DFT results

AgGaO2 (R3m) by DFT-PBEsol -> mass per unit volume 6.575 g cm⁻³, mean nearest-neighbour (NN) spacing 1.936 Å, unit cell dimension a 3.144 Å, lattice parameter c 18.55 Å, average Ag-site bond length (3 nearest neighbors) 2.276 Å
NiHgF3 (Pm-3m), no spin by DFT-PBEsol -> mean atomic volume 12 A^3/atom
GeSi3O8 (C2), -2.4% biaxial strain in the (001) plane by DFT-PBEsol -> direction-averaged hole mass m$_h$ (harmonic mean) 2.411 m₀, total energy per atom referenced to zero strain 3.645 meV atom⁻¹, mean in-plane stress σ$_∥$ (positive = tensile) -1.264 GPa
barium zinc oxide (BaZnO$_2$) (P3m1), under an applied pressure of 0.5 GPa by GLLB-SC -> calculated smallest direct gap 3.199 eV
GePd$_2$Sn (Pmn2$_1$), [100] axis strained uniaxially by -2% by PET-OMat-S (machine-learned potential) -> total energy per atom referenced to zero strain 0.898 meV atom⁻¹, σ$_{uniaxial}$ (tensile > 0) -0.791 GPa
SSeZr, free-standing 2D crystal, isotropic in-plane strain of +1.6% by WC (remark: doubtful) -> ionization energy 5.9 eV
Al$_8$NP$_7$ (R3m) by DFT (LDA) -> ΔH$_f$ -0.6 eV/atom
AlGaO$_6$Sc$_2$ (Cm), [100] axis strained uniaxially by -0.5% by MACE-MPA-0 (machine-learned potential) -> total energy per atom referenced to zero strain 0.112 meV atom⁻¹, σ$_{uniaxial}$ (tensile > 0) -0.655 GPa
Ca$_2$HfMnO$_6$ (Fm$\bar{3}$m) by DFT-r2SCAN -> magnetic moment 0.0 Bohr magnetons per atom
Cl$_5$O$_4$Re$_2$ (P1) by r²SCAN+rVV10 -> largest on-site spin moment 0.782 Bohr magnetons
AlN$_3$ScY (P3m1), using the YScGaN$_3$ cell parameters by DFT-r2SCAN -> second-order elastic constant C$_{33}$ 410.1 GPa, second-order elastic constant C$_{44}$ 114.3 GPa, polycrystalline Poisson's ratio ν (Hill average) 0.264, speed of sound (longitudinal, polycrystalline) 8.114 km/s, polycrystalline transverse sound velocity 4.593 km/s, θ$_D$ from elastic constants 667.9 K
CdTe$_8$Zn$_7$ (R3m), (0001) plane strained biaxially by +2% by DFT-r2SCAN -> CBM effective mass 0.10 m₀
SeTe$_3$W$_2$ (P3m1) by DFT-r2SCAN -> calculated band gap 0.7 eV
CoPt (Pm-3m), at 6 GPa by DFT-PBEsol (remark: doubtful; without LO-TO splitting) -> highest phonon wavenumber at q = 0 (without LO–TO splitting) 221 cm^-1
GeO$_2$Pb (Cm) by rev-vdW-DF2 -> average Pb-site bond length (4 nearest neighbors) 2.405 Å
ZnSe (P4/nmm), +3% biaxial strain in the (001) plane, other dimensions held by PBEsol+D3(BJ)-ATM -> total energy per atom referenced to zero strain 12.66 meV atom⁻¹, mean in-plane stress σ$_∥$ (positive = tensile) 3.111 GPa
thallium monofluoride (TlF) (Pm$\bar{3}$m) by vdW-DF-cx -> mean atomic volume 19 A^3/atom [lab value: TlF (Pma2): volume = 21.63 Å³/atom (diffraction)]
Ge$_2$SSe$_3$Sn$_2$ (Pm), [100] axis strained uniaxially by -2.4% by rev-vdW-DF2 -> total energy per atom referenced to zero strain 1.153 meV atom⁻¹, σ$_{uniaxial}$ (tensile > 0) -0.599 GPa
LaAsP2 (C2/m), +3% biaxial strain in the (010) plane by PET-OMat-S (machine-learned potential) -> total energy per atom referenced to zero strain 12.71 meV atom⁻¹, mean in-plane stress σ$_∥$ (positive = tensile) 3.100 GPa
hexagonal WV2ReS8 (P-6m2) by PBE+D3(BJ) -> spin polarization P close to the Fermi level -6.61 %
MgO$_2$Sn (Cm) by rev-vdW-DF2 -> ΔH$_f$ -2.0 eV/atom
L12 Pt3Sn (Pm-3m) by optB88-vdW -> second-order elastic constant C$_{44}$ 70.18 GPa, polycrystalline Poisson's ratio ν (Hill average) 0.366, speed of sound (longitudinal, polycrystalline) 4.010 km/s, polycrystalline transverse sound velocity 1.842 km/s, θ$_D$ from elastic constants 240.4 K
Pt2Ni2SiGe3 (Pm), -0.5% uniaxial strain along [001] by DFT-PBEsol -> maximum first-shell bond length around platinum 2.898 Å, mean transverse strain ε$_{trans}$ 0.179 %
MnNiPdPt (Pmmm) by DFT-PBEsol -> lowest Γ-point phonon frequency excluding acoustic modes (imaginary reported as negative) 124.7 cm^-1